Relaxed structures from a DFT study of Mn on Bi's site in Bi2Te3 (R-3m)

They can include metastable forms and reference structures, such as a clean host or a free molecule. Learned potentials proposed many of the starting structures, and made any amorphous part.

A periodic cell (Bi19MnTe30, charge +2), relaxed in HSE06 with forces of up to 0.17 eV/Å left:
50
Lattice="-10.9873 3.8061 0 -2.1975 6.3435 -10.4599 -2.1975 -8.8809 -10.4599" pbc="T T T"
Bi -8.735 -0.039 -18.96
Bi -13.135 0.001 -18.863
Te -10.942 -1.255 -17.159
Te -6.575 -1.286 -17.172
Te -13.158 2.51 -17.158
Te -13.176 -2.514 -14.28
Te -8.783 -2.524 -14.273
Te -4.358 -2.496 -14.247
Te -10.92 1.259 -14.194
Te -6.567 1.253 -14.203
Te -13.197 5.048 -14.222
Te -8.864 5.06 -14.165
Bi -6.585 -3.83 -12.576
Bi -13.171 -0.07 -12.571
Bi -8.832 -0.038 -12.556
Bi -13.274 7.566 -12.647
Bi -10.994 -3.789 -12.491
Bi -6.607 3.77 -12.532
Bi -10.969 3.86 -12.483
Bi -4.43 -0.024 -12.418
Te -8.784 -5.075 -10.493
Te -4.376 -5.133 -10.55
Te -10.96 -1.296 -10.479
Te -11.055 6.346 -10.468
Te -6.595 6.35 -10.466
Te -2.21 -8.822 -10.43
Te -8.779 2.534 -10.424
Te -4.415 2.526 -10.449
Te -6.25 -1.48 -10.168
Te -2.52 -1.493 -10.129
Bi -2.152 -6.422 -8.48
Mn -4.379 -2.303 -8.46
Bi -6.602 1.248 -8.396
Bi -2.229 1.232 -8.37
Bi -11.018 1.311 -8.381
Bi -8.772 5.08 -8.419
Bi -4.376 5.06 -8.374
Bi -8.693 -2.475 -8.347
Te -6.197 -3.646 -7.051
Te -2.553 -3.541 -6.974
Te -4.417 -0.308 -6.845
Te -10.996 3.78 -6.684
Te -6.598 3.768 -6.698
Te -2.183 3.772 -6.678
Te -8.795 -0.026 -6.633
Te -2.288 -1.373 -3.976
Te -8.822 2.552 -3.775
Te -4.421 2.55 -3.802
Bi -6.647 1.33 -1.989
Bi -2.236 1.358 -2.044

A periodic cell (Bi19MnTe30, charge +2, net moment 2 μB), relaxed in HSE06:
50
Lattice="-10.9873 3.8061 0 -2.1975 6.3435 -10.4599 -2.1975 -8.8809 -10.4599" pbc="T T T"
Bi -8.755 -0.058 -18.91
Bi -13.158 0.001 -18.835
Te -6.583 -1.305 -17.151
Te -10.96 -1.271 -17.142
Te -13.177 2.513 -17.15
Te -8.769 -2.523 -14.257
Te -4.367 -2.508 -14.271
Te -6.583 1.302 -14.252
Te -13.182 -2.533 -14.249
Te -10.948 1.276 -14.201
Te -13.188 5.094 -14.216
Te -8.837 5.074 -14.191
Bi -13.184 -0.038 -12.567
Bi -8.824 -0.004 -12.583
Bi -10.993 -3.82 -12.508
Bi -6.581 -3.79 -12.538
Bi -4.397 0.009 -12.513
Bi -6.609 3.783 -12.498
Bi -10.99 3.869 -12.472
Bi -13.22 7.627 -12.491
Te -8.778 -5.084 -10.476
Te -10.968 -1.281 -10.477
Te -4.418 2.513 -10.451
Te -2.21 6.34 -10.465
Te -4.38 -5.005 -10.418
Te -8.795 2.55 -10.433
Te -11.014 6.319 -10.443
Te -6.603 6.34 -10.44
Te -6.398 -1.399 -10.327
Te -2.368 -1.348 -10.324
Mn -4.382 -2.556 -8.714
Bi -2.181 -6.353 -8.438
Bi -8.733 -2.529 -8.415
Bi -2.213 1.228 -8.379
Bi -11.006 1.269 -8.433
Bi -6.601 1.257 -8.355
Bi -8.788 5.041 -8.382
Bi -4.368 5.05 -8.38
Te -6.283 -3.663 -6.993
Te -2.47 -3.685 -6.96
Te -4.439 -0.241 -6.797
Te -8.842 -0.049 -6.668
Te -11.012 3.752 -6.674
Te -2.193 3.765 -6.662
Te -6.596 3.752 -6.649
Te -2.217 -1.247 -3.783
Te -4.401 2.532 -3.808
Te -8.797 2.551 -3.771
Bi -2.218 1.269 -2.064
Bi -6.612 1.302 -2.026

A periodic cell (Bi19MnTe30, charge -4), relaxed in HSE06 with forces of up to 0.11 eV/Å left:
50
Lattice="-10.9873 3.8061 0 -2.1975 6.3435 -10.4599 -2.1975 -8.8809 -10.4599" pbc="T T T"
Bi -13.169 -0.093 -18.927
Bi -8.736 0.115 -18.922
Te -11.015 -1.378 -17.202
Te -6.58 -1.266 -17.171
Te -13.197 2.471 -17.155
Te -10.578 1.205 -14.587
Te -13.177 -2.49 -14.223
Te -8.72 -2.525 -14.238
Te -6.482 1.325 -14.23
Te -13.222 5.03 -14.178
Te -4.322 -2.432 -14.124
Bi -11.051 -3.718 -12.554
Bi -8.727 0.025 -12.619
Bi -11.245 3.308 -12.613
Bi -6.679 3.898 -12.471
Bi -13.21 7.615 -12.481
Bi -6.521 -3.807 -12.436
Bi -4.439 0.053 -12.397
Bi -12.949 0.674 -12.31
Te -10.955 -1.222 -10.511
Te -8.855 2.495 -10.497
Te -10.996 6.276 -10.465
Te -6.606 6.312 -10.453
Te -8.788 -5.083 -10.429
Te -4.405 -4.968 -10.363
Te -4.425 2.556 -10.405
Te -6.437 -1.41 -10.247
Te -2.745 -1.494 -9.938
Bi -8.817 5.019 -8.458
Bi -2.173 -6.266 -8.405
Bi -8.777 -2.578 -8.403
Mn -4.496 -2.533 -8.407
Bi -6.639 1.148 -8.358
Bi -11.139 1.264 -8.391
Bi -4.409 5.078 -8.375
Bi -2.284 1.244 -8.348
Te -6.332 -3.659 -6.982
Te -2.56 -3.691 -6.922
Te -4.462 -0.332 -6.895
Te -11.058 3.738 -6.665
Te -6.612 3.756 -6.67
Te -2.229 3.798 -6.652
Te -8.869 -0.086 -6.639
Te -6.542 -1.198 -3.783
Te -8.788 2.553 -3.76
Te -2.197 -1.234 -3.72
Te -4.34 2.596 -3.74
Bi -6.628 1.183 -2.058
Bi -2.123 1.405 -2.034
Te -10.975 3.784 -0.031

A periodic cell (Bi19MnTe30, charge -4, net moment 4 μB), relaxed in HSE06 with forces of up to 0.17 eV/Å left:
50
Lattice="-10.9873 3.8061 0 -2.1975 6.3435 -10.4599 -2.1975 -8.8809 -10.4599" pbc="T T T"
Bi -13.151 -0.132 -18.963
Bi -8.699 0.072 -18.997
Te -10.995 -1.371 -17.247
Te -13.144 2.449 -17.193
Te -6.608 -1.284 -17.15
Te -10.653 1.025 -14.591
Te -13.176 -2.532 -14.243
Te -8.745 -2.534 -14.211
Te -4.375 -2.402 -14.21
Te -6.545 1.292 -14.201
Te -13.273 5.113 -14.214
Bi -11.284 3.314 -12.785
Bi -11.066 -3.756 -12.551
Bi -6.528 -3.835 -12.473
Bi -8.744 -0.042 -12.503
Bi -12.877 0.725 -12.528
Bi -6.641 3.877 -12.495
Bi -13.231 7.61 -12.499
Bi -4.442 0.042 -12.444
Te -8.766 -5.077 -10.46
Te -11.002 -1.247 -10.47
Te -11.015 6.241 -10.494
Te -4.359 -5.034 -10.433
Te -6.56 -1.296 -10.402
Te -8.859 2.471 -10.448
Te -4.41 2.548 -10.397
Te -6.61 6.304 -10.445
Te -2.647 -1.425 -9.945
Bi -8.816 -2.549 -8.476
Bi -8.828 5.006 -8.471
Bi -2.163 -6.302 -8.366
Bi -6.652 1.232 -8.386
Bi -4.391 5.089 -8.378
Bi -2.293 1.232 -8.298
Bi -11.119 1.263 -8.345
Mn -4.463 -2.439 -8.172
Te -6.502 -3.772 -6.892
Te -2.318 -3.848 -6.683
Te -8.832 -0.074 -6.657
Te -6.635 3.766 -6.688
Te -2.181 3.844 -6.658
Te -4.446 0.026 -6.593
Te -11.027 3.736 -6.63
Te -6.511 -1.188 -3.801
Te -8.794 2.539 -3.764
Te -4.34 2.616 -3.756
Te -2.212 -1.236 -3.73
Bi -6.632 1.173 -2.069
Bi -2.121 1.427 -2.028
Te -0.011 -0.002 -0.006

A periodic cell (Bi19MnTe30, charge +4, net moment 2 μB), relaxed in HSE06 with forces of up to 0.11 eV/Å left:
50
Lattice="-10.9873 3.8061 0 -2.1975 6.3435 -10.4599 -2.1975 -8.8809 -10.4599" pbc="T T T"
Te -4.394 -2.543 -20.886
Bi -8.727 -0.055 -18.872
Bi -13.132 -0.002 -18.796
Te -6.568 -1.288 -17.117
Te -10.933 -1.244 -17.085
Te -13.166 2.53 -17.148
Te -13.183 -2.531 -14.251
Te -8.777 -2.516 -14.26
Te -4.366 -2.5 -14.303
Te -10.948 1.264 -14.232
Te -6.589 1.342 -14.229
Te -13.185 5.12 -14.237
Te -8.827 5.066 -14.18
Bi -6.578 -3.81 -12.587
Bi -13.197 -0.006 -12.602
Bi -8.823 -0.009 -12.57
Bi -10.996 -3.81 -12.489
Bi -4.421 0.011 -12.546
Bi -11.002 3.889 -12.509
Bi -13.21 7.616 -12.48
Bi -6.623 3.789 -12.434
Te -8.767 -5.064 -10.466
Te -10.965 -1.267 -10.464
Te -6.436 -1.337 -10.368
Te -4.413 2.509 -10.424
Te -8.791 2.576 -10.396
Te -11.018 6.313 -10.424
Te -6.597 6.377 -10.391
Te -4.374 -4.905 -10.347
Te -2.352 -1.308 -10.33
Mn -4.378 -2.496 -8.774
Bi -2.203 -6.4 -8.474
Bi -8.755 -2.494 -8.414
Bi -6.612 1.22 -8.372
Bi -11.034 1.287 -8.424
Bi -2.204 1.231 -8.344
Bi -8.767 5.033 -8.319
Bi -4.369 5.029 -8.323
Te -2.518 -3.651 -6.997
Te -6.245 -3.562 -7.019
Te -4.449 -0.359 -6.856
Te -8.864 -0.023 -6.661
Te -6.586 3.747 -6.619
Te -11.012 3.763 -6.631
Te -2.17 3.765 -6.626
Te -4.412 2.526 -3.806
Te -2.226 -1.216 -3.74
Te -8.788 2.551 -3.747
Bi -2.232 1.278 -2.058
Bi -6.607 1.316 -1.99

A periodic cell (Bi19MnTe30, charge +2, net moment 2 μB), relaxed in HSE06:
50
Lattice="-10.9873 3.8061 0 -2.1975 6.3435 -10.4599 -2.1975 -8.8809 -10.4599" pbc="T T T"
Te -4.404 -2.529 -20.902
Bi -8.738 -0.052 -18.893
Bi -13.152 -0.001 -18.827
Te -13.174 2.521 -17.155
Te -10.947 -1.258 -17.122
Te -6.584 -1.304 -17.129
Te -4.363 -2.489 -14.274
Te -13.18 -2.519 -14.232
Te -8.766 -2.513 -14.236
Te -10.953 1.287 -14.188
Te -6.58 1.329 -14.227
Te -13.185 5.123 -14.212
Te -8.825 5.08 -14.183
Bi -6.573 -3.793 -12.553
Bi -13.193 -0.016 -12.566
Bi -8.819 0.006 -12.556
Bi -10.993 -3.806 -12.479
Bi -4.404 0.017 -12.51
Bi -6.615 3.794 -12.462
Bi -10.986 3.884 -12.498
Bi -13.192 7.621 -12.465
Te -8.77 -5.08 -10.471
Te -10.971 -1.265 -10.464
Te -4.379 -4.925 -10.353
Te -6.426 -1.361 -10.355
Te -4.416 2.523 -10.437
Te -8.796 2.562 -10.417
Te -11.013 6.326 -10.432
Te -6.6 6.356 -10.414
Te -2.36 -1.321 -10.323
Mn -4.381 -2.51 -8.73
Bi -2.196 -6.371 -8.449
Bi -8.758 -2.5 -8.417
Bi -6.615 1.243 -8.389
Bi -2.21 1.236 -8.374
Bi -11.033 1.291 -8.416
Bi -4.373 5.036 -8.348
Bi -8.776 5.052 -8.34
Te -2.498 -3.675 -6.976
Te -6.28 -3.631 -7.013
Te -4.441 -0.312 -6.867
Te -8.852 -0.035 -6.672
Te -11.015 3.763 -6.654
Te -6.595 3.741 -6.637
Te -2.186 3.766 -6.644
Te -2.208 -1.228 -3.754
Te -4.401 2.544 -3.799
Te -8.787 2.563 -3.743
Bi -2.22 1.259 -2.07
Bi -6.607 1.325 -1.994

A periodic cell (Bi19MnTe30, charge -4, net moment 6 μB), relaxed in HSE06 with forces of up to 0.11 eV/Å left:
50
Lattice="-10.9873 3.8061 0 -2.1975 6.3435 -10.4599 -2.1975 -8.8809 -10.4599" pbc="T T T"
Bi -8.704 0.077 -18.95
Bi -13.171 0.019 -18.879
Te -6.617 -1.292 -17.189
Te -10.931 -1.191 -17.203
Te -13.198 2.536 -17.206
Te -13.141 -2.461 -14.274
Te -4.366 -2.484 -14.263
Te -8.784 -2.473 -14.225
Te -6.571 1.319 -14.209
Te -10.87 1.356 -14.216
Te -13.118 5.124 -14.182
Te -8.86 5.044 -14.114
Bi -13.161 0.018 -12.598
Bi -6.608 -3.816 -12.532
Bi -11.005 -3.737 -12.517
Bi -8.755 0.03 -12.464
Bi -4.382 0.008 -12.536
Bi -13.195 7.658 -12.49
Bi -11.035 3.782 -12.394
Bi -6.636 3.781 -12.432
Te -2.206 -8.871 -10.464
Te -8.812 -5.08 -10.475
Te -4.339 -4.905 -10.495
Te -6.534 -1.312 -10.494
Te -11 -1.237 -10.487
Te -4.384 2.517 -10.454
Te -6.563 6.341 -10.491
Te -2.349 -1.309 -10.353
Te -8.791 2.547 -10.418
Te -11.055 6.324 -10.377
Mn -4.32 -2.586 -8.493
Bi -8.734 -2.538 -8.474
Bi -2.207 -6.298 -8.431
Bi -6.568 1.138 -8.379
Bi -2.239 1.192 -8.358
Bi -11.055 1.286 -8.373
Bi -4.386 5.015 -8.385
Bi -8.739 5.117 -8.38
Te -6.441 -3.737 -6.953
Te -2.315 -3.79 -6.803
Te -4.482 -0.291 -6.77
Te -8.823 -0.053 -6.719
Te -6.602 3.746 -6.692
Te -2.26 3.702 -6.665
Te -10.982 3.796 -6.675
Te -8.762 2.581 -3.751
Te -2.192 -1.183 -3.733
Te -4.428 2.492 -3.738
Bi -6.671 1.238 -1.988
Bi -2.244 1.276 -2.015

A periodic cell (Bi19MnTe30, charge +1, net moment 3 μB), relaxed in DD-RSH-CAM with forces of up to 0.12 eV/Å left:
50
Lattice="-10.9873 3.8061 0 -2.1975 6.3435 -10.4599 -2.1975 -8.8809 -10.4599" pbc="T T T"
Bi -8.762 -0.005 -18.85
Bi -13.166 -0.015 -18.844
Te -10.981 -1.306 -17.114
Te -6.573 -1.301 -17.118
Te -13.19 2.497 -17.133
Te -13.168 -2.526 -14.287
Te -8.769 -2.515 -14.29
Te -4.372 -2.501 -14.295
Te -6.58 1.305 -14.298
Te -13.182 5.11 -14.26
Te -10.956 1.295 -14.25
Te -8.818 5.111 -14.225
Bi -13.166 -0.025 -12.56
Bi -8.787 0.007 -12.579
Bi -10.994 -3.804 -12.519
Bi -6.577 -3.799 -12.547
Bi -4.4 0.014 -12.525
Bi -11.022 3.837 -12.485
Bi -6.615 3.8 -12.512
Bi -13.206 7.618 -12.506
Te -8.777 -5.072 -10.471
Te -10.969 -1.269 -10.498
Te -8.794 2.537 -10.47
Te -4.41 2.522 -10.452
Te -11.002 6.326 -10.464
Te -6.595 6.33 -10.462
Te -4.39 -5.013 -10.438
Te -6.493 -1.326 -10.419
Te -2.267 -1.304 -10.411
Mn -4.42 -2.543 -8.614
Bi -2.167 -6.345 -8.437
Bi -8.736 -2.556 -8.382
Bi -11.02 1.247 -8.422
Bi -6.591 1.221 -8.366
Bi -2.235 1.203 -8.372
Bi -8.79 5.039 -8.38
Bi -4.377 5.043 -8.369
Te -6.478 -3.778 -6.814
Te -2.339 -3.765 -6.849
Te -4.434 -0.161 -6.721
Te -8.817 -0.06 -6.638
Te -11.016 3.738 -6.65
Te -6.606 3.751 -6.636
Te -2.196 3.759 -6.641
Te -2.204 -1.237 -3.814
Te -4.388 2.54 -3.838
Te -8.785 2.554 -3.797
Bi -2.205 1.281 -2.081
Bi -6.604 1.298 -2.027
Te -0.003 -0.01 -0.011

A periodic cell (Bi19MnTe30, charge +1, net moment 5 μB), relaxed in DD-RSH-CAM:
50
Lattice="-10.9873 3.8061 0 -2.1975 6.3435 -10.4599 -2.1975 -8.8809 -10.4599" pbc="T T T"
Bi -8.732 -0.001 -18.868
Bi -13.158 -0.022 -18.848
Te -10.96 -1.299 -17.126
Te -6.56 -1.293 -17.124
Te -13.152 2.495 -17.132
Te -13.192 -2.529 -14.285
Te -8.789 -2.522 -14.278
Te -4.394 -2.503 -14.293
Te -10.967 1.277 -14.272
Te -6.593 1.302 -14.301
Te -13.186 5.088 -14.264
Te -8.832 5.097 -14.232
Bi -13.177 -0.018 -12.571
Bi -8.788 -0.004 -12.57
Bi -11.011 -3.81 -12.525
Bi -6.586 -3.804 -12.531
Bi -4.421 0.003 -12.539
Bi -11.035 3.814 -12.485
Bi -6.644 3.805 -12.51
Bi -13.236 7.618 -12.528
Te -8.784 -5.074 -10.471
Te -10.98 -1.266 -10.499
Te -8.788 2.544 -10.467
Te -4.41 2.523 -10.458
Te -11.004 6.326 -10.481
Te -6.602 6.321 -10.475
Te -2.201 6.319 -10.482
Te -4.379 -4.972 -10.416
Te -6.513 -1.302 -10.422
Te -2.282 -1.297 -10.405
Mn -4.393 -2.551 -8.558
Bi -2.147 -6.326 -8.412
Bi -8.699 -2.552 -8.395
Bi -11.025 1.235 -8.406
Bi -6.554 1.215 -8.357
Bi -2.239 1.211 -8.361
Bi -8.778 5.033 -8.386
Bi -4.362 5.052 -8.382
Te -6.459 -3.796 -6.82
Te -2.287 -3.803 -6.802
Te -4.401 -0.179 -6.756
Te -8.799 -0.052 -6.645
Te -11.006 3.742 -6.644
Te -6.586 3.767 -6.641
Te -2.183 3.773 -6.648
Te -2.244 -1.208 -3.81
Te -8.806 2.551 -3.813
Te -4.41 2.567 -3.811
Bi -2.236 1.309 -2.061
Bi -6.622 1.287 -2.033

A periodic cell (Bi19MnTe30, charge -1, net moment 5 μB), relaxed in DD-RSH-CAM:
50
Lattice="-10.9873 3.8061 0 -2.1975 6.3435 -10.4599 -2.1975 -8.8809 -10.4599" pbc="T T T"
Bi -13.189 -0.012 -18.851
Bi -8.767 0.025 -18.869
Te -13.197 2.507 -17.15
Te -10.991 -1.298 -17.139
Te -6.604 -1.294 -17.123
Te -13.164 -2.497 -14.254
Te -4.361 -2.482 -14.272
Te -6.57 1.329 -14.262
Te -8.753 -2.485 -14.248
Te -10.959 1.303 -14.208
Te -13.159 5.122 -14.218
Te -8.799 5.114 -14.227
Bi -10.976 -3.79 -12.514
Bi -6.565 -3.783 -12.514
Bi -13.162 0.008 -12.52
Bi -8.765 0.027 -12.518
Bi -4.395 0.019 -12.517
Bi -11.009 3.823 -12.457
Bi -6.616 3.837 -12.502
Bi -13.194 7.642 -12.5
Te -8.786 -5.069 -10.471
Te -10.98 -1.261 -10.484
Te -8.788 2.55 -10.457
Te -4.404 2.536 -10.451
Te -6.595 6.336 -10.462
Te -10.988 6.351 -10.456
Te -4.4 -4.951 -10.402
Te -6.511 -1.315 -10.429
Te -2.245 -1.269 -10.426
Mn -4.433 -2.58 -8.499
Bi -2.2 -6.314 -8.408
Bi -8.74 -2.559 -8.408
Bi -11.044 1.247 -8.401
Bi -6.591 1.205 -8.381
Bi -2.246 1.206 -8.389
Bi -8.798 5.051 -8.393
Bi -4.395 5.058 -8.386
Te -6.512 -3.805 -6.81
Te -2.322 -3.788 -6.81
Te -4.425 -0.187 -6.79
Te -8.825 -0.06 -6.66
Te -6.612 3.749 -6.655
Te -11.022 3.75 -6.653
Te -2.22 3.759 -6.66
Te -2.187 -1.204 -3.779
Te -8.772 2.577 -3.795
Te -4.366 2.58 -3.8
Bi -6.591 1.281 -2.053
Bi -2.194 1.3 -2.057
Te -0.004 0 -0.01

A periodic cell (Bi19MnTe30, charge +4), relaxed in DD-RSH-CAM with forces of up to 0.15 eV/Å left:
50
Lattice="-10.9873 3.8061 0 -2.1975 6.3435 -10.4599 -2.1975 -8.8809 -10.4599" pbc="T T T"
Te -4.395 -2.529 -20.891
Bi -8.745 -0.012 -18.881
Bi -13.151 0.003 -18.773
Te -6.579 -1.254 -17.107
Te -10.94 -1.232 -17.059
Te -13.199 2.552 -17.137
Te -13.168 -2.543 -14.295
Te -8.763 -2.506 -14.301
Te -4.356 -2.507 -14.336
Te -10.923 1.247 -14.279
Te -6.581 1.335 -14.252
Te -13.179 5.118 -14.258
Te -8.814 5.069 -14.189
Bi -6.568 -3.837 -12.609
Bi -13.186 -0.016 -12.598
Bi -8.823 0.001 -12.595
Bi -4.416 0.016 -12.565
Bi -10.984 -3.815 -12.523
Bi -11.007 3.884 -12.471
Bi -13.233 7.619 -12.518
Bi -6.62 3.81 -12.423
Te -8.765 -5.038 -10.472
Te -10.966 -1.28 -10.488
Te -4.385 -4.861 -10.372
Te -4.407 2.488 -10.418
Te -8.785 2.561 -10.405
Te -11.003 6.332 -10.441
Te -6.594 6.351 -10.427
Te -6.312 -1.405 -10.263
Te -2.356 -1.309 -10.307
Mn -4.41 -2.503 -8.702
Bi -2.237 -6.366 -8.507
Bi -11.066 1.27 -8.446
Bi -8.715 -2.531 -8.348
Bi -6.579 1.194 -8.306
Bi -2.221 1.218 -8.324
Bi -8.779 5.027 -8.349
Bi -4.389 5.042 -8.314
Te -6.284 -3.676 -6.964
Te -2.602 -3.569 -7.031
Te -4.403 -0.334 -6.812
Te -8.863 -0.026 -6.619
Te -11.014 3.769 -6.6
Te -6.602 3.771 -6.598
Te -2.184 3.778 -6.598
Te -2.238 -1.195 -3.769
Te -8.787 2.532 -3.79
Te -4.393 2.513 -3.836
Bi -2.223 1.3 -2.05
Bi -6.596 1.299 -2.001

A periodic cell (Bi19MnTe30, charge +4, net moment 2 μB), relaxed in DD-RSH-CAM:
50
Lattice="-10.9873 3.8061 0 -2.1975 6.3435 -10.4599 -2.1975 -8.8809 -10.4599" pbc="T T T"
Bi -8.743 -0.013 -18.859
Bi -13.144 0.008 -18.794
Te -6.573 -1.273 -17.097
Te -10.948 -1.245 -17.07
Te -13.185 2.529 -17.112
Te -13.174 -2.547 -14.292
Te -8.778 -2.523 -14.309
Te -4.37 -2.51 -14.324
Te -10.933 1.273 -14.284
Te -6.592 1.321 -14.299
Te -13.178 5.097 -14.272
Te -8.814 5.089 -14.225
Bi -6.579 -3.82 -12.589
Bi -13.174 -0.031 -12.614
Bi -8.802 -0.008 -12.608
Bi -4.417 0.023 -12.553
Bi -11.003 -3.81 -12.512
Bi -6.622 3.813 -12.472
Bi -11.001 3.868 -12.483
Bi -13.227 7.611 -12.521
Te -8.766 -5.067 -10.47
Te -10.97 -1.263 -10.486
Te -11.015 6.313 -10.454
Te -2.204 6.33 -10.454
Te -4.376 -4.995 -10.444
Te -6.478 -1.301 -10.378
Te -2.286 -1.268 -10.367
Te -4.413 2.511 -10.434
Te -8.792 2.567 -10.423
Te -6.603 6.351 -10.429
Mn -4.392 -2.489 -8.671
Bi -2.193 -6.357 -8.461
Bi -8.732 -2.525 -8.377
Bi -11.027 1.265 -8.403
Bi -6.588 1.223 -8.318
Bi -2.226 1.237 -8.325
Bi -8.78 5.031 -8.339
Bi -4.374 5.049 -8.326
Te -6.367 -3.686 -6.86
Te -2.419 -3.715 -6.865
Te -4.43 -0.146 -6.661
Te -8.845 -0.039 -6.605
Te -11.019 3.759 -6.601
Te -6.602 3.779 -6.582
Te -2.178 3.803 -6.592
Te -2.228 -1.242 -3.809
Te -4.405 2.523 -3.844
Te -8.793 2.555 -3.796
Bi -2.22 1.282 -2.073
Bi -6.616 1.293 -2.02

A periodic cell (Bi19MnTe30, charge +2), relaxed in DD-RSH-CAM:
50
Lattice="-10.9873 3.8061 0 -2.1975 6.3435 -10.4599 -2.1975 -8.8809 -10.4599" pbc="T T T"
Bi -8.706 -0.044 -18.911
Bi -13.137 -0.012 -18.82
Te -10.924 -1.262 -17.121
Te -6.558 -1.304 -17.127
Te -13.135 2.512 -17.135
Te -13.196 -2.525 -14.273
Te -8.775 -2.532 -14.276
Te -4.37 -2.506 -14.315
Te -6.58 1.314 -14.271
Te -13.194 5.097 -14.274
Te -10.963 1.261 -14.245
Te -8.832 5.076 -14.212
Bi -6.571 -3.814 -12.555
Bi -13.2 -0.031 -12.594
Bi -8.806 -0.032 -12.586
Bi -11.013 -3.821 -12.504
Bi -4.423 0.015 -12.544
Bi -6.643 3.783 -12.462
Bi -10.989 3.868 -12.535
Bi -13.233 7.632 -12.505
Te -8.776 -5.082 -10.476
Te -10.956 -1.272 -10.48
Te -11.022 6.306 -10.452
Te -2.206 6.323 -10.474
Te -6.419 -1.354 -10.367
Te -4.414 2.503 -10.449
Te -8.814 2.565 -10.438
Te -6.605 6.335 -10.433
Te -4.368 -4.896 -10.347
Te -2.474 -1.41 -10.22
Mn -4.38 -2.522 -8.683
Bi -2.159 -6.336 -8.426
Bi -8.7 -2.497 -8.433
Bi -11.042 1.248 -8.386
Bi -6.582 1.222 -8.384
Bi -8.786 5.015 -8.36
Bi -4.363 5.036 -8.351
Bi -2.242 1.207 -8.34
Te -6.181 -3.613 -7.069
Te -2.451 -3.734 -6.93
Te -4.45 -0.308 -6.865
Te -8.823 -0.054 -6.647
Te -11.017 3.745 -6.627
Te -6.584 3.744 -6.626
Te -2.174 3.763 -6.624
Te -2.248 -1.208 -3.784
Te -8.804 2.549 -3.793
Te -4.423 2.543 -3.821
Bi -2.245 1.285 -2.059
Bi -6.631 1.315 -1.994

A periodic cell (Bi19MnTe30, charge +2, net moment 4 μB), relaxed in DD-RSH-CAM with forces of up to 0.11 eV/Å left:
50
Lattice="-10.9873 3.8061 0 -2.1975 6.3435 -10.4599 -2.1975 -8.8809 -10.4599" pbc="T T T"
Bi -8.731 -0.03 -18.9
Bi -13.152 -0.012 -18.829
Te -10.956 -1.267 -17.107
Te -6.566 -1.288 -17.123
Te -13.14 2.496 -17.11
Te -13.192 -2.531 -14.295
Te -8.786 -2.527 -14.282
Te -4.39 -2.512 -14.314
Te -10.965 1.3 -14.278
Te -6.6 1.297 -14.294
Te -13.188 5.098 -14.289
Te -8.855 5.085 -14.211
Bi -13.179 -0.029 -12.615
Bi -8.793 -0.029 -12.566
Bi -4.412 0.02 -12.556
Bi -11.015 -3.813 -12.515
Bi -6.584 -3.811 -12.548
Bi -11.051 3.838 -12.506
Bi -6.65 3.781 -12.513
Bi -13.236 7.627 -12.511
Te -8.78 -5.075 -10.488
Te -10.983 -1.257 -10.492
Te -6.545 -1.28 -10.471
Te -4.41 2.518 -10.455
Te -11.014 6.314 -10.464
Te -6.607 6.32 -10.45
Te -2.205 6.319 -10.482
Te -4.376 -5.03 -10.447
Te -2.32 -1.318 -10.36
Te -8.802 2.559 -10.45
Mn -4.349 -2.532 -8.633
Bi -2.129 -6.318 -8.386
Bi -8.708 -2.519 -8.412
Bi -11.016 1.236 -8.375
Bi -6.575 1.229 -8.371
Bi -2.223 1.205 -8.355
Bi -8.787 5.024 -8.361
Bi -4.357 5.057 -8.365
Te -6.371 -3.716 -6.917
Te -2.266 -3.805 -6.761
Te -4.428 -0.167 -6.711
Te -8.797 -0.054 -6.637
Te -11.014 3.742 -6.613
Te -6.588 3.759 -6.633
Te -2.182 3.78 -6.623
Te -2.238 -1.244 -3.815
Te -4.415 2.529 -3.833
Te -8.802 2.554 -3.794
Bi -2.232 1.275 -2.075
Bi -6.63 1.294 -2.01

A periodic cell (Bi19MnTe30, charge -4), relaxed in DD-RSH-CAM with forces of up to 0.16 eV/Å left:
50
Lattice="-10.9873 3.8061 0 -2.1975 6.3435 -10.4599 -2.1975 -8.8809 -10.4599" pbc="T T T"
Bi -13.176 -0.103 -18.961
Bi -8.732 0.101 -18.963
Te -10.999 -1.357 -17.218
Te -6.616 -1.278 -17.155
Te -13.178 2.451 -17.184
Te -10.65 1.138 -14.525
Te -13.182 -2.481 -14.282
Te -8.74 -2.518 -14.265
Te -4.316 -2.412 -14.177
Te -6.508 1.296 -14.233
Te -13.202 5.046 -14.238
Bi -11.058 -3.72 -12.592
Bi -11.234 3.375 -12.63
Bi -6.526 -3.816 -12.487
Bi -8.689 -0.03 -12.489
Bi -6.643 3.874 -12.509
Bi -13.211 7.608 -12.528
Bi -4.408 0.054 -12.412
Bi -12.907 0.702 -12.426
Te -8.788 -5.074 -10.472
Te -4.374 -5.036 -10.469
Te -10.981 -1.228 -10.497
Te -8.865 2.473 -10.47
Te -11.02 6.24 -10.491
Te -6.612 6.311 -10.47
Te -6.523 -1.332 -10.38
Te -4.412 2.555 -10.412
Te -2.753 -1.488 -9.86
Bi -8.83 5.016 -8.463
Bi -2.18 -6.282 -8.381
Bi -8.775 -2.57 -8.411
Bi -11.159 1.265 -8.357
Bi -4.4 5.084 -8.385
Bi -6.603 1.166 -8.329
Bi -2.289 1.221 -8.314
Mn -4.527 -2.505 -8.197
Te -6.428 -3.731 -6.894
Te -2.39 -3.838 -6.715
Te -6.632 3.758 -6.669
Te -8.843 -0.091 -6.62
Te -4.459 -0.072 -6.624
Te -11.05 3.741 -6.612
Te -2.2 3.838 -6.642
Te -2.205 -1.272 -3.793
Te -6.529 -1.203 -3.825
Te -8.791 2.56 -3.808
Te -4.347 2.618 -3.806
Bi -6.622 1.186 -2.096
Bi -2.128 1.433 -2.049
Te -10.991 3.788 -0.052
